Calculated properties

Q: What does DFT (PBEsol) give for γ′-AlCo3?
A: The density of states within about 0.4 eV of the Fermi level is 1.478 states/eV per atom, the spin polarisation near the Fermi level is -66.58 %, the shear modulus (Hill average) is 52.50 GPa, the Young's modulus (Hill average) is 145.4 GPa, the largest spin moment on one atom is 1.308 μB and the energy of mixing from Al and Co in the Fm-3m structure is -188.3 meV/atom.

Q: What does DFT (PBEsol) give for the (010) surface of ZrO2 (#62) (thickness t = 6.0 Å)?
A: The calculated band gap is 4.89 eV.
Experimentally, bulk ZrO2 (phase not stated) has a band gap of 5.68 eV.

Q: What does RPBE give for the (11-20) surface of ordered ZnS0.5Se0.5 (#160) (thickness t = 3.9 Å)?
A: The electron affinity is 2.89 eV.

Q: What does hybrid DFT (HSE06) give for a 2D form of ordered Mo0.5W0.5S2 (#12) (N = 3 layers)?
A: The calculated smallest direct gap is 2.133 eV.
Experiment gives bulk Mo0.5W0.5S2 (alloy, P63/mmc) a smallest direct gap of 1.92 eV (80 K, reflectance).

Task: estimate the DFT (PBEsol) result for the (110) surface of KAlTi2O6 (#38) (thickness t = 6.4 Å).
Answer: calculated smallest direct gap 0.572 eV

Q: What does BLYP give for a neutral Na monovacancy (site 2 of 2) in Na3ZrF8 (#63) (periodic cell with 24 atoms) (remark: doubtful)?
A: The net spin moment of the cell is 0.333 μB and the largest spin moment on one atom is 0.131 μB.

Task: estimate the DFT (PBEsol) result for the (11-20) surface of α-Ti (thickness t = 5.9 Å) (remark: doubtful).
Answer: density of states within about 0.2 eV of the Fermi level 1.246 states/eV per atom

Q: What does hybrid DFT (HSE06) give for the (11-20) surface of ordered HgSe0.5Te0.5 (#156) (thickness t = 9.1 Å)?
A: The calculated smallest direct gap is 1.333 eV.

Q: What does WC give for Mg substituting for Ga in GaAl2As3 (P3m1) (1 in 4) (remark: doubtful)?
A: The net spin moment of the cell is 0.191 μB and the largest spin moment on one atom is 0.017 μB.

Q: What does DFT (LDA) give for the (11-20) surface of ordered Ga0.75Al0.25P0.5As0.5 (#160) (thickness t = 9.8 Å)?
A: The electron affinity is 4.52 eV.

Task: estimate the DFT (PBEsol) result for the (100) surface of Hf5ZrN6 (#12) (thickness t = 13.5 Å) (remark: doubtful).
Answer: density of states within about 0.2 eV of the Fermi level 0.310 states/eV per atom

Task: estimate the PBE0@PBE result for the (001) surface of BaSeS3 (#11) (thickness t = 13.6 Å).
Answer: calculated smallest direct gap 2.719 eV

Q: What does PET-OMat-S (machine-learned potential) give for a neutral Co vacancy (site 1 of 2) in TaNbCo6 (P-6m2) (24-atom cell, from the pure elements)?
A: The formation energy is 1.86 eV.

Task: estimate the DFT (PBE) result for a 2D form of ScFeCl6.
Answer: mean distance to the nearest neighbour 2.422 Å, height between the outermost atoms 2.808 Å, lattice constant a 6.333 Å, mean distance from Sc to its 6 nearest neighbours 2.501 Å and mean distance from Fe to its 6 nearest neighbours 2.411 Å

Q: What does DFT (PBEsol) give for the (100) surface of rutile RuO2 (thickness t = 4.5 Å)?
A: The mean distance to the nearest neighbour is 1.888 Å, the distance between the film's outermost nuclei is 3.959 Å and the shortest distance between two atoms is 1.885 Å.

Q: What does PET-MAD-S 1.6 (machine-learned potential) give for ordered Cd0.2Hg0.8S0.2Te0.8 (#8)?
A: The formation energy is -0.27 eV/atom.